Calculations on AgInTe₂ (silver indium telluride) in I4̄2m, tetragonal (-0.5% (110) biaxial strain) with GGA-PBEsol yield an atomic volume of 32.6 A^3/atom. Experimentally, unstrained AgInTe2 (I-42d) has a volume of 33.02 Å³/atom (diffraction).
With GGA-PBEsol, we obtain for Ru₂TiAl₃ in Amm2, orthorhombic (remark: doubtful: it relaxed to a cell whose proportions differ from the given one's by over 8%) a N(E) within ~0.4 eV of E_F of 0.568 states/eV per atom, a highest zone-center phonon frequency of the computed cell of 403.7 cm-1 and an excess enthalpy over a mechanical mixture of I4/mmm RuAl₂ and I4/mmm RuTi₂ of 40.36 meV/atom.
Calculations on MgZr2Sn in P4/mmm with rMS-RPBEl yield a calculated bandgap of 0.00 eV.
With rev-vdW-DF2, we obtain for Nb₃Ge₅As in C2, monoclinic a ΔE_f of -0.30 eV/atom.
Calculations on GaPS₂Se₂ in P1, triclinic with r²SCAN yield a hole effective mass (harmonic mean over directions) of 0.778 m0, an arithmetic mean of the Voigt and Reuss shear moduli of 17.09 GPa, an E_VRH of 41.62 GPa, a VRH Poisson's ratio of 0.218 and an aggregate compressional wave velocity V_P of 3.624 km/s.
With PBEsol+DMFT, we obtain for TiMnCoGe in F4̄3m, cubic a largest lasting magnetic moment of any d shell in the paramagnetic regime of 0.099 μB and a largest instantaneous d-electron local moment of 1.783 μB.
With GGA-PBEsol, we obtain for Ti₂NbCuAl₄ in Pmmm, orthorhombic a ΔE_f of -0.38 eV/atom.
Calculations on Al₂AsSb in R3̄m, rhombohedral with SOGGA11 yield a calculated bandgap of 0.00 eV.
Calculations on Al2Tl2SSe3 in P3m1 with r²SCAN yield an atomic volume of 23.1 A^3/atom.
Calculations on SrCa₃O₈ in P2, monoclinic with HSE06 yield a ΔE_f of -1.96 eV/atom.
With HSE06, we obtain for Sc₂S₃ (scandium(III) sulfide) in C2/m, monoclinic an atomic volume of 21.2 A^3/atom.
With PET-MAD-S 1.6 (machine-learned potential), we obtain for GaGe in Cm, monoclinic a ΔE_f of 0.10 eV/atom.
With HSE06, we obtain for Ba₂AgAuP₂ in P6̄m2, hexagonal (remark: doubtful: it includes the strain energy of another functional's geometry) a ΔE_f of -0.91 eV/atom.
With r²SCAN, we obtain for Ta2NbMo5 in C2/m a N(E) within ~0.2 eV of E_F of 0.479 states/eV per atom.
With LDA, we obtain for MgPd₂Ga in Cmcm, orthorhombic a N(E) within ~0.2 eV of E_F of 0.382 states/eV per atom.
With PBEsol+DMFT, we obtain for V2ZnPd5 in I4/mmm a largest lasting magnetic moment of any d shell in the paramagnetic regime of 2.558 μB and a largest instantaneous d-electron local moment of 2.920 μB.